r²SCANh predicts that LaInS2 (space group R-3m) (at 1.5 GPa) has a computed smallest direct gap of 2.654 eV.

r2SCAN predicts that NbW₂Re₄ (space group I4mm) has a density of 18.37 g/cm³, a mean distance to the nearest neighbour of 2.698 Å, a lattice constant a of 3.141 Å, a lattice constant c of 22.09 Å and a mean distance from the Re site to its 8 nearest neighbours of 2.720 Å.

WC predicts that Ba₂SeH₂ (space group I4/mmm) has a mean electron mass of 0.43 electron masses.

r2SCAN predicts that Cu₂CrSiSe₄ (space group I4̄2m) has a volume of 22 Å³ per atom.

PET-OMat-S (machine-learned potential) predicts that Cu₁₃Co₂ (space group C2/m) has a shear modulus (Hill average) of 53.60 GPa, a Young's modulus (Hill average) of 143.4 GPa, a Poisson's ratio (Hill average) of 0.338, a longitudinal speed of sound in a polycrystal of 4.948 km/s, a transverse speed of sound in a polycrystal of 2.447 km/s and an elastic Debye temperature of 360.5 K.

HSEsol gives LaCr2AlO6 (space group R3) (remark: not the ground state) an elastic constant C44 of 103.1 GPa, a largest spin moment on one atom of 2.563 μB, a Poisson's ratio (Hill average) of 0.286, a longitudinal speed of sound in a polycrystal of 7.788 km/s, a transverse speed of sound in a polycrystal of 4.265 km/s and an elastic Debye temperature of 647.5 K.

LDA gives NiPS₃ (space group C2/m) (ε_[100] = +1%, uniaxial) (remark: doubtful: the gap is so narrow that the bands may be inverted) a hole mass (harmonic mean over directions) of 0.688 m_e.

MEAM (force field) gives Pt3Al (space group Pm-3m) (-2% biaxial strain in the (111) plane) an energy relative to the unstrained cell of 15.00 meV/atom and a mean in-plane stress, positive in tension of -8.669 GPa.

SevenNet-0+D3(BJ) (machine-learned potential) predicts that Ce₂HfO₆ (space group P3̄m1) (ε_[0001] = -2%, uniaxial) has a volume of 12 Å³ per atom.

vdW-DF-C09 predicts that ScBi3Sb2S9 (space group P3m1) (remark: doubtful) has a hole mass (harmonic mean over directions) of 1.292 m_e.

rSCAN predicts that CrGaB₂O₆ (space group R3̄) (ε_[0001] = +1.5%, uniaxial) has a net moment of 0.3 μB per atom.

When C3H5ClN2O (P21/c) is measured, the volume is 10.48 Å³/atom (173 K, diffraction). rVV10 gives C₃H₅ClN₂O (space group P2₁/c) a volume of 10 Å³ per atom.